Calculated properties

crystal, symmetry, case, expt., theory, remark, result
TiSn3S7Te, P3m1, -, -, DFT (LDA), "doubtful: the average over energy may be far from the value at the Fermi level itself, and can even change the other way", N(E) within ~0.4 eV of EF 0.298 states/eV per atom
Pb2Ge3HgTe6, C2/m, -, -, vdW-DF-cx, -, N(E) within ~0.4 eV of EF 0.292 states/eV per atom
magnesium scandium selenide, P-42m, -, "MgSc2Se4 (Fd-3m): band gap = 2.3 eV (powder, optical absorption)", DFT-HSE06, -, calculated band-gap energy 3.18 eV
Ir2ZnGa, Fm-3m, -, -, vdW-DF-cx, -, ΔHf -0.37 eV per atom
Y2Al3BN6, R3, -, -, PET-OMat-S (machine-learned potential), -, mean atomic volume 12.9 Å³ per atom
ScZrP2, R-3m, "[0001] axis strained by +2.4%, remaining dimensions unchanged", -, DFT-PBEsol, -, N(E) within ~0.2 eV of EF 0.391 states/eV per atom; average Fermi velocity 6.099 10⁵ m/s; strain energy per atom 5.809 meV/atom; longitudinal stress in uniaxial tension (+) or compression (−) 4.383 GPa
vanadium monosulfide, I4_1md, -, -, DFT-r2SCAN, -, calculated band-gap energy 0.00 eV
Ca3SeTe2, P-3m1, -, -, DFT (LDA), -, CBM effective mass 0.37 m_e
rhenium ditelluride, P6_3/mmc, -, -, r2SCAN+rVV10, -, mean atomic volume 26.4 Å³ per atom
TiCl2, Fmm2, -0.5% biaxial strain in the (010) plane, -, HSE06+D3, doubtful, hole conductivity effective mass (directional harmonic mean) 0.664 m_e
Ir7Ag, Fm-3m, -, -, DFT-HSE06, -, bulk elastic modulus 343 GPa
InGaS3, Cmc21, +1.2% biaxial strain in the (010) plane, unstrained InGaS3 (P61): band gap = 2.73 eV (imaging spectroscopic ellipsometry), HSE06+D3(BJ), -, calculated band-gap energy 2.64 eV
sulfur hexafluoride, Im-3m, external pressure of 6 GPa, -, GW (G0W0 from HSE06), -, calculated lowest direct band-gap energy E_dir 13.40 eV
L12 CrPt3, -, biaxially strained by +3% in the (110) plane, -, DFT-PBEsol, -, mL (most magnetic element) 0.177 μ_B; strain energy per atom 35.44 meV/atom; mean in-plane stress σ∥ (positive = tensile) 12.84 GPa
Pt2Si, I4/mmm, -1% uniaxial strain along [110], -, rMS-RPBEl, -, N(E) within ~0.2 eV of EF 0.241 states/eV per atom; average Fermi velocity 10.78 10⁵ m/s; strain energy per atom 1.805 meV/atom; longitudinal stress in uniaxial tension (+) or compression (−) -3.803 GPa
Fe3Pt4In, Pmmm, in the unit cell of Fe3Pt4Al, -, DFT-r2SCAN, -, magnetic moment 1.32 μB per atom